Calculated properties

LDA run on Zr2PbBaO6 [P4/mmm, no. 123], +1% biaxial strain parallel to (001), zero out-of-plane strain finished: calculated Eg (direct) = 3.409 eV
LDA run on InGaPBi [Pmm2, no. 25] finished: formation energy per atom = -0.04 eV atom⁻¹
optB88-vdW run on PbGe2C [P3m1], -1% biaxial strain in the (0001) plane finished: DOS within ~0.2 eV of EF = 0.449 states/eV per atom, average electron speed at the Fermi level = 5.586 10⁵ m/s
HSE06@PBE run on AlGaO3 [R-3, no. 148] finished: calculated Eg (direct) = 5.597 eV [experiment: AlGaO3 (alloy, R-3c): band gap = 6.45 eV (film, XPS energy-loss onset)]
LDA run on Na6CSe [P-6m2, no. 187] finished: DOS within ~0.2 eV of EF = 0.174 states/eV per atom
r2SCAN run on Hf2SiN4 [Fd-3m, no. 227], lattice parameters set to Ge2SiN4 values finished: bulk modulus B0 = 551 GPa
PBE+U run on ZnMgO2 [R-3m, no. 166] finished: calculated VBM–CBM gap = 2.77 eV [experiment: Mg0.5Zn0.5O (alloy): band gap = 4.5 eV (film)]
PBEsol run on BiLiPd2 [Fm-3m, no. 225] finished: calculated VBM–CBM gap = 0.00 eV
PBEsol run on TaNb2C3 [R32], +3% uniaxial strain along [0001] finished: V/N = 11.5 Å^3/atom
PET-MAD-S 1.6 (machine-learned potential) run on SnSi4C5 [P3m1, no. 156] (remark: without LO-TO splitting) finished: top zone-centre optical mode = 935 cm-1
PBE0@PBE run on AsNbO4 [Pnna] finished: calculated VBM–CBM gap = 4.81 eV
PBEsol run on Sr2PdTeO6 [I4/m], on the lattice of Sr2NiTeO6 finished: calculated VBM–CBM gap = 0.00 eV